Simulation summary

DFT-HSE06 run on L10 VRh, under 3 GPa pressure finished: density of states N(E) averaged over approximately EF ± 0.2 eV = 0.764 states/eV per atom, Fermi-surface average of vF = 6.062 10⁵ m/s
SevenNet-0+D3(BJ) (machine-learned potential) run on ZrP2O6H2 in #164 finished: volume = 12.8 A^3/atom; vs experiment: volume 12.89 Å³/atom (diffraction)
DFT (LDA) run on MnCO3 in #13, parallel spins finished: maximum spin magnetic moment on a single atom = 4.099 Bohr magnetons; vs experiment: MnCO3 (calcite, R-3c): ordered moment 5 μB (for Mn)
DFT-PBEsol run on MnPt7 in #139 finished: a-axis lattice constant = 5.532 Å, unit cell dimension c = 7.744 Å, mass density = 19.90 g/cc, mean nearest-neighbour (NN) spacing = 2.752 Å
DFT-r2SCAN run on Ta6FeAlGa in #174, -0.5% uniaxial deformation along [0001] finished: density of states N(E) averaged over approximately EF ± 0.2 eV = 0.562 states/eV per atom, elastic strain energy = 0.192 meV/atom, σ (uniaxial, tension positive) = -0.631 GPa
BLYP+D3 run on LiC2O2 in C2/m finished: volume = 11.1 A^3/atom
DFT-PBEsol run on HgInAs in #12, +1.2% uniaxial deformation along [001] finished: longest center-to-vertex distance in the As coordination polyhedron = 3.250 Å, average strain perpendicular to the loading direction = -0.411 %
DFT-r2SCAN run on Nb4WMo3 in #123 finished: a-axis lattice constant = 3.219 Å, unit cell dimension c = 12.91 Å, mass density = 10.47 g/cc, mean nearest-neighbour (NN) spacing = 2.788 Å
DFT-r2SCAN run on Fe6CSi2 in #189, nonmagnetic calculation finished: volume = 9.7 A^3/atom
DFT-r2SCAN run on CrPtF6 in #2 finished: E_f = -2.18 eV atom⁻¹
PET-MAD-S 1.6 (machine-learned potential) run on Sn3Pb3STe5 in #8, -1.6% (001) biaxial strain finished: volume = 32.3 A^3/atom
SCAN run on Ti3TaTl2C2 in #156 finished: density of states N(E) averaged over approximately EF ± 0.2 eV = 0.364 states/eV per atom
DFT-r2SCAN run on C14H10Br2 in #14, under 0.5 GPa pressure finished: mh* (harmonic average over directions) = 5.264 m0
HSE06+D3(BJ) run on Zr2TiVS8 in #164, under 1 GPa pressure finished: magnetic moment = 0.09 μB per atom
DFT-HSE06 run on scheelite-type PbWO4 (remark: doubtful: it includes the strain energy of another functional's geometry) finished: E_f = -1.88 eV atom⁻¹; vs experiment: formation enthalpy -1122 kJ/mol (298 K)
SevenNet-l3i5 (machine-learned potential) run on Y3FeGa5 in P-62m finished: Hill shear modulus = 28.88 GPa, Young's modulus (Voigt–Reuss–Hill average) = 76.72 GPa, elastic constant C11 = 101.4 GPa, elastic constant C12 = 51.90 GPa, elastic constant C13 = 62.61 GPa, elastic constant C33 = 118.2 GPa
DFT-r2SCAN run on Ti2W3Ni in #5 finished: E_f = 0.18 eV atom⁻¹
r2SCAN+D3(BJ) run on TaMo3S7Te in #156 finished: volume = 19.0 A^3/atom
DFT-r2SCAN run on Pd2AuTl in #131, under 6 GPa pressure finished: calculated band-gap energy = 0.00 eV
MACE-MPA-0 (machine-learned potential) run on Au9Zn2 in C2/m finished: Hill shear modulus = 16.65 GPa, Young's modulus (Voigt–Reuss–Hill average) = 47.79 GPa, Poisson's ratio (Voigt–Reuss–Hill average) = 0.435, polycrystalline longitudinal elastic wave velocity vl = 2.979 km s⁻¹, transverse wave speed cT in a polycrystalline solid = 1.008 km s⁻¹, Debye temperature from elastic wave velocities = 131.4 K
r2SCAN+rVV10 run on X2-Sc2SiO5 in #15, -0.75% (001) biaxial strain finished: calculated minimum direct band gap = 5.119 eV
DFT-HSE06 run on RaAg2SiS4 in #23, shear strain of +1.2% between the [010] and [001] directions finished: calculated band-gap energy = 2.05 eV
AM05 run on Ba2SrCl6 in P-62m finished: effective mass of electrons = 0.59 m0
MS2 run on Nb2WS2Se4 in #156 (remark: doubtful: it includes the strain energy of another functional's geometry) finished: E_f = -0.83 eV atom⁻¹
DFT-r2SCAN run on HfTa2Co3Zn6 in #35, with the lattice vectors of HfTa2Rh3Zn6 finished: mean nearest-neighbour (NN) spacing = 2.583 Å, avg. NN distance at the Co site (13 neighbors) = 2.766 Å
HLE17 run on AlGaSe2 in #8, with the lattice vectors of AlGaTe2 finished: effective mass of electrons = 0.24 m0
DFT (LDA) run on TiMoCo6 in #187, under 8 GPa pressure finished: density of states N(E) averaged over approximately EF ± 0.2 eV = 0.908 states/eV per atom
rMS-RPBEl run on NbIr2Al3 in P4/mmm finished: density of states N(E) averaged over approximately EF ± 0.2 eV = 0.227 states/eV per atom
MEAM (force field) run on Cr2Mn in #12, under biaxial strain of +3% in the (010) plane, other dimensions fixed finished: elastic strain energy = 22.78 meV/atom, average in-plane stress (tensile positive) = 9.226 GPa
DFT-HSE06 run on Cs2ScI5 in #123 finished: calculated band-gap energy = 3.07 eV
DFT-PBEsol run on Mg2CdZnTe4 in #5 finished: calculated band-gap energy = 1.52 eV
DFT-PBEsol run on Bi2RuTiO6 in #12 finished: volume = 12.3 A^3/atom